First-principles data

When the (11-20) surface of Ag3Al (space group R-3m) (4.3 Å film) is calculated with DFT-LDA, the calculated band gap is 0.00 eV.
We ran DFT-LDA on the Al$_2$BAs$_3$(100) surface (space group I$\bar{4}$m2, no. 119) (5.6 Å film) and found that its calculated band gap is 0.00 eV.
When AlB$_2$P$_2$As (space group I$\bar{4}$m2, no. 119) is calculated with HSE, the calculated band gap is 1.35 eV.
We ran DFT-LDA on the (010) surface of Y3Sc2InN6 (space group Cmmm) (7.1 Å film) and found that its calculated band gap is 1.09 eV.
When a (110) slab of In$_2$PSb (about 9 Å thick, with N for the outermost P) is calculated with HISS, the calculated band gap is 1.23 eV.
We ran HSE on LiRbH$_2$Br$_2$Cl$_2$ (space group C2, no. 5) and found that its calculated band gap is 5.65 eV.
We ran HISS on the AlMo$_2$C(11$\bar{2}$0) surface (space group R3m, no. 160) (6.0 Å film) and found that its calculated band gap is 0.00 eV.
When the AlCoTi(100) surface (space group I4mm, no. 107) (8.5 Å film) is calculated with HISS, the calculated band gap is 0.00 eV.
When the (010) facet of scotlandite (PbSO$_3$) (8.0 Å film) is calculated with HSE06@PBE, the calculated band gap is 3.63 eV.
When the WSb$_2$S(110) surface (space group C2/m, no. 12) (15.6 Å film) is calculated with N12, the calculated band gap is 0.00 eV.
We ran r²SCAN on the Au$_2$Sb(0001) surface (space group P6$_3$/mmc, no. 194) (12.8 Å film) and found that its calculated band gap is 0.00 eV.
When the GaCoRhMn(110) surface (space group F$\bar{4}$3m, no. 216) (6.2 Å film) is calculated with HSE, the calculated band gap is 0.00 eV.
We ran HISS on a 2D slab of Hf$_2$SSe$_3$ (space group Pmn2$_1$, no. 31) (2 layers) and found that its calculated band gap is 1.59 eV. As measured, bulk Hf2SSe3 (alloy, P-3m1) has a band gap of 1.35 eV (300 K, optical absorption edge).
When the Au$_2$CaBa(110) surface (space group Fm$\bar{3}$m, no. 225) (8.0 Å film) is calculated with HSE, the calculated band gap is 0.00 eV.
We ran HSE on PdMgSrGe$_2$ (space group I$\bar{4}$m2, no. 119) and found that its calculated band gap is 0.00 eV.
We ran GGA-PBEsol on CrTi$_2$Si$_2$ (space group P4/mbm, no. 127) and found that its calculated band gap is 0.00 eV.
We ran HSE on the SnNb$_2$Hf(100) surface (space group P2$_1$/m, no. 11) (4.2 Å film) and found that its calculated band gap is 0.00 eV.
When Cu$_2$AgCo (space group R3m, no. 160) is calculated with HSE, the calculated band gap is 0.00 eV.
We ran HSE on the Co$_5$Ge$_3$(10$\bar{1}$1) surface (space group P6$_3$/mcm, no. 193) (9.3 Å film) and found that its calculated band gap is 0.00 eV.
When a (100) slab of Au$_2$CaSi$_2$ (about 11 Å thick, with Ag for the outermost Au) is calculated with HSE, the calculated band gap is 0.00 eV.
When the NaClF$_2$(10$\bar{1}$0) surface (space group R$\bar{3}$m, no. 166) (8.6 Å film) is calculated with DFT-LDA, the calculated band gap is 1.59 eV.
When Sn$_2$PbTe$_3$ (space group Immm, no. 71) is calculated with HSEsol+SOC (remark: doubtful: the gap is so narrow that the bands may be crossed or inverted), the calculated band gap is 0.04 eV.
We ran HSE on NiPtCo$_2$ (space group I4/mmm, no. 139) and found that its calculated band gap is 0.00 eV.
We ran PBEsol+D3(BJ) on the Au(0001) surface (space group R$\bar{3}$m, no. 166) (14.3 Å film) and found that its calculated band gap is 0.00 eV. In the lab, bulk Au (phase not stated) shows a band gap of 0 eV (a metal, no gap).
When Cu4AgDy (space group No. 119) is calculated with HSE, the calculated band gap is 0.00 eV.
We ran SCAN+rVV10 on a sheet of Hf4PtS10 (space group C2/m) (1 layer) and found that its calculated band gap is 1.59 eV.
We ran GW (G₀W₀@PBE) on ZrSnO$_3$ (space group P4mm, no. 99) and found that its calculated band gap is 1.93 eV.
When the (11-20) surface of La2PtPd (space group R-3m) (4.2 Å film) is calculated with HSE, the calculated band gap is 0.00 eV.
When Ag2InGaTe4 (space group I-42m) is calculated with BEEF-vdW, the calculated band gap is 0.00 eV. Experimentally, AgGa0.5In0.5Te2 (alloy, I-42d) has a band gap of 1.12 eV (film, 295 K, optical absorption edge).
We ran DFT-LDA on the Al$_2$IrV(110) surface (space group Fm$\bar{3}$m, no. 225) (6.4 Å film) and found that its calculated band gap is 0.00 eV.
When the (100) surface of SrNiSi3 (space group I4mm) (6.2 Å film) is calculated with MGGAC, the calculated band gap is 0.00 eV.
We ran r2SCANh on Ga$_4$InSb$_5$ (space group Imm2, no. 44) and found that its calculated band gap is 0.61 eV.